First-principles data

Formula; Space group; System; Theory; Remark; Result; observed
YbZnSn; P63mc; (11-20) surface, 9.2 Å film; GGA-PBEsol; doubtful; density of states within about 0.2 eV of the Fermi level 2.252 states/eV per atom; -
CoNi4Cu; P4/mmm; (101) surface, 9.6 Å film; r²SCAN; -; "density of states within about 0.2 eV of the Fermi level 1.038 states/eV per atom; spin polarisation near the Fermi level -71.19 %; largest spin moment on one atom 2.062 μB"; -
half-Heusler NiMnSb; F-43m; -; DFT-LDA; -; "density of states within about 0.2 eV of the Fermi level 0.259 states/eV per atom; mean Fermi velocity 7.734 10⁵ m/s; spin polarisation near the Fermi level 82.72 %; largest spin moment on one atom 3.694 μB"; ordered moment = 3.85 μB (for Mn, XMCD sum rules)
trititanium aluminide; I4/mmm; -; GGA-PBEsol; -; "density of states within about 0.2 eV of the Fermi level 1.042 states/eV per atom; mean Fermi velocity 2.152 10⁵ m/s"; -
Zr2Sn; P4/nmm; (100) surface, 8.1 Å film; GGA-PBEsol; -; density of states within about 0.2 eV of the Fermi level 1.306 states/eV per atom; -
(101) Hf₄CuP surface; P4/mcc; 4.0 Å film; GGA-PBEsol; -; density of states within about 0.2 eV of the Fermi level 0.932 states/eV per atom; -
Hf₂TaS₄Se₂; C2/m; atomically thin sheet, 4 layers; HSE06+D3(BJ); -; density of states within about 0.2 eV of the Fermi level 0.264 states/eV per atom; -
Au2Cu; I4/mmm; (001) surface, 22.9 Å film; HSEsol+SOC; doubtful; density of states within about 0.2 eV of the Fermi level 0.245 states/eV per atom; -